Calculated properties

HSEsol gives Ta2Co7 (C2/m) (on the lattice of Hf2Co7) a magnetic moment per atom of 1.32 μB/atom.
r2SCAN meta-GGA gives AgPd$_{5}$Cd$_{2}$ (I4/mmm, tetragonal) an average DOS within approximately ±0.2 eV of the Fermi level of 0.568 states/eV per atom.
rev-vdW-DF2 gives V$_{2}$MoSe$_{6}$ (P-6m2, hexagonal) ([11-20] axis strained uniaxially by +2%) a magnetic moment per atom of 0.19 μB/atom.
G0W0+BSE predicts that KAlSe$_{2}$ (I-42d, tetragonal) has a refractive index at λ = 589 nm from the Bethe–Salpeter equation of 2.253.
HSE06 hybrid DFT predicts that Mo$_{3}$Zn (Pm-3n, cubic) has an average volume per atom of 14.8 A^3/atom.
r²SCAN+rVV10 gives PbB$_{2}$O$_{3}$F$_{2}$ (P31m, trigonal) a formation energy per atom of -2.66 eV per atom.
r²SCAN+rVV10 predicts that Bi3ScS3Te3 (Pm) has a Sc-site bond length averaged over the 6 nearest neighbours of 2.726 angstrom.
MACE-MPA-0 (machine-learned potential) predicts that Ge$_{5}$Sn (Cmmm, orthorhombic) (remark: doubtful: it relaxed to a cell whose proportions differ from the given one's by over 8%) has a formation energy per atom of 0.29 eV per atom.
vdW-DF3-opt1 gives Hf$_{3}$Sn (Pm-3n, cubic) (remark: doubtful: it includes the strain energy of another functional's geometry) a formation energy per atom of -0.24 eV per atom.
HSE06 hybrid DFT predicts that 36H-SiC (P3m1) (+1% biaxial strain in the (0001) plane) has a calculated minimum vertical band gap of 3.925 eV. When unstrained SiC (cubic, F-43m) is measured, the smallest direct gap is 6.0 eV (300 K).
WC gives fcc Pd an average volume per atom of 14.7 A^3/atom. Measurements on it find a volume of 14.75 Å³/atom (diffraction).
HSE06 hybrid DFT predicts that NiIr2Se4 (C2/m) (-0.8% uniaxial strain along [001]) has an average DOS within approximately ±0.2 eV of the Fermi level of 0.460 states/eV per atom.
PET-OMat-S (machine-learned potential) predicts that ZnPtBi$_{2}$O$_{8}$ (P2/m, monoclinic) (remark: without LO-TO splitting) has a maximum zone-center phonon frequency (no LO-TO splitting) of 628 cm-1.
HSE06 hybrid DFT gives TaNbMo$_{12}$ (R-3, rhombohedral) ((0001) plane strained biaxially by -0.75%) an average DOS within approximately ±0.4 eV of the Fermi level of 0.414 states/eV per atom.
HSE06 hybrid DFT gives UPSe (P4/nmm) (+2.4% uniaxial strain along [001]) a calculated E$_{g}$ of 0.00 eV.
Hartree-Fock predicts that CS$_{14}$ (R-3m, rhombohedral) has a calculated E$_{g}$ of 10.29 eV.